Q: What does HSE give for Cu2SiTe2S (space group Cmc21)?
A: The theoretical band gap is 0.97 eV.

Task: estimate the r²SCAN result for YPtGa (space group #62).
Answer: volume 19.4 Å³ per atom

Q: What does phonons alone in r²SCAN, at 300 K give for Sc2O (space group #227) (spin-orbit: if heavy)?
A: The phonon-limited resistivity at 300 K is 79.91 μΩ cm and the mean free path of electrons at 300 K is 5.5 nm.

Q: What does r²SCAN give for Zr2SeS5 (space group #6)?
A: The electronic permittivity by r2SCAN is 7.26.

Task: estimate the r²SCAN result for Ni2Co3O8 (space group #12).
Answer: net magnetic moment 0.00 μB per atom

Task: estimate the r²SCAN+rVV10 result for the (210) surface of Be2Sn2As3P (space group C2).
Answer: surface energy 1.05 J/m²

Q: What does r²SCAN+rVV10 give for TlIn3Se4 (space group #97)?
A: The density is 6.50 g/cm³, the energy above competing phases is 50 meV/atom and the cohesive energy is 3.25 eV/atom.

Task: estimate the rev-vdW-DF2 result for InGeTe3 (space group #162).
Answer: density 5.93 g/cm³ and energy above competing phases 12 meV/atom

Q: What does r²SCAN give for Mn3Al10 (space group #194)?
A: The net magnetic moment is 0.00 μB per atom.

Task: estimate the isotropic Eliashberg theory in r²SCAN result for YZr3N4 (space group Cmmm) (spin-orbit: if heavy).
Answer: superconducting temperature by isotropic Eliashberg theory in r2SCAN, with any correction for spin-orbit coupling 7.2 K

Task: estimate the HSE result for Na8BeAl4Si7O24Cl2 (space group P-4).
Answer: theoretical band gap 5.91 eV

Task: estimate the r²SCAN result for CdGa4Sb4Se (space group #8).
Answer: density 5.51 g/cm³, energy above competing phases 26 meV/atom and cohesive energy 2.83 eV/atom

Task: estimate the r²SCAN result for MnCN2 (space group #166).
Answer: theoretical band gap 1.92 eV
In experiments on it, the band gap is 3.4 eV (powder, 295 K, N K-edge X-ray emission and absorption).

Q: What does r²SCAN give for Li6Ir2Zn (space group P-3m1)?
A: The volume is 13.0 Å³ per atom.

Q: What does r²SCANh give for Ag2CuRuO4 (space group P2/m) (remark: the magnetic order is undecided)?
A: The net magnetic moment is 0.00 μB per atom.

Q: What does Boltzmann equation in r²SCAN+rVV10 give for Mg2CdZn2Te5 (space group #5) (temperature: 300)?
A: The mean lattice thermal conductivity at 300 K by the Boltzmann equation in r2SCAN is 6.35 W/(m K), the lattice thermal conductivity in r2SCAN with dispersion forces at 300 K in the worst direction is 6.08 W/(m K), the ratio of the lattice thermal conductivity in r2SCAN with dispersion forces at 300 K in the best direction to that in the worst is 1.09, the mean width of the phonons, as a share of their frequency, in r2SCAN with dispersion forces at 300 K is 1.1 % and the share of the lattice thermal conductivity that is tunnelling between modes at 300 K by the Boltzmann equation in r2SCAN is 1.14 %.

Task: estimate the Boltzmann equation in PET-MAD, on a structure that the potential relaxed and DFT didn't result for K2SrCdSb2 (space group #26) (temperature: 300).
Answer: mean lattice thermal conductivity at 300 K by the Boltzmann equation in a learned potential 0.79 W/(m K), lattice thermal conductivity in its best direction at 300 K by the Boltzmann equation in a learned potential 1.02 W/(m K), lattice thermal conductivity in its worst direction at 300 K by the Boltzmann equation in a learned potential 0.56 W/(m K), ratio of the best direction's lattice thermal conductivity to the worst's at 300 K by the Boltzmann equation in a learned potential 1.83, mean lattice thermal conductivity with one isotope of each element at 300 K by the Boltzmann equation in a learned potential 0.79 W/(m K) and mean width of the phonons, as a share of their frequency, at 300 K by the Boltzmann equation in a learned potential 2.82 %

Q: What does r²SCAN give for Li7TaO6 (space group R3)?
A: The shear modulus is 64 GPa and the Young's modulus is 160 GPa.

Q: What does Boltzmann equation in r²SCAN, with Sr's mass set to 200 give for SrNd2O4 (space group #227) (temperature: 300, mass of: Sr, mass: 200.0)?
A: The share of the lattice thermal conductivity that is tunnelling between modes at 300 K by the Boltzmann equation in r2SCAN, with one element's mass changed is 4.25 %, the share of the heat-carrying phonons' scattering that is by four-phonon collisions at 300 K by the Boltzmann equation in r2SCAN, with one element's mass changed is 3.8 %, the free path beyond which half of the heat is carried at 300 K by the Boltzmann equation in r2SCAN, with one element's mass changed is 128.0 nm, the lattice thermal conductivity along a at 300 K by the Boltzmann equation in r2SCAN, with one element's mass changed is 9.72 W/(m K), the lattice thermal conductivity along b at 300 K by the Boltzmann equation in r2SCAN, with one element's mass changed is 9.72 W/(m K) and the lattice thermal conductivity along c at 300 K by the Boltzmann equation in r2SCAN, with one element's mass changed is 9.72 W/(m K).

Q: What does r²SCAN give for LiSbO3 (space group #161)?
A: The lattice thermal conductivity along a at 300 K by the Boltzmann equation in r2SCAN is 15.62 W/(m K), the lattice thermal conductivity along b at 300 K by the Boltzmann equation in r2SCAN is 15.62 W/(m K), the lattice thermal conductivity along c at 300 K by the Boltzmann equation in r2SCAN is 22.45 W/(m K), the free path beyond which half of the heat is carried at 300 K by the Boltzmann equation in r2SCAN is 50.8 nm, the mean lattice thermal conductivity with one isotope of each element at 300 K by the Boltzmann equation in r2SCAN is 18.11 W/(m K) and the share of the heat-carrying phonons' scattering that is by four-phonon collisions at 300 K by the Boltzmann equation in r2SCAN is 8.0 %.

Q: What does r²SCAN give for TaW (space group #227)?
A: The density is 18.10 g/cm³, the energy above competing phases is 39 meV/atom, the cohesive energy is 8.01 eV/atom and the states at Fermi level is 0.73 per eV per atom.

Q: What does spin-polarised G0W0@r²SCAN (with r²SCAN+U's spin-orbit coupling added) give for ZnMnTi2O6 (space group R3) (start: r²SCAN)?
A: The band gap by G0W0 from r2SCAN with spin-orbit coupling is 3.28 eV, the splitting of the conduction edge between the spins by G0W0 from r2SCAN with spin-orbit coupling is 0.00 eV and the margin from the conduction edge up to the lowest empty d level by G0W0 from r2SCAN with spin-orbit coupling is 0.00 eV.

Q: What does r²SCAN give for MoGeSi (space group I4mm)?
A: The net magnetic moment is 0.00 μB per atom.

Task: estimate the isotropic Eliashberg theory in PBEsol result for Th2SeI2 (space group #166).
Answer: superconducting temperature by isotropic Eliashberg theory 0.0 K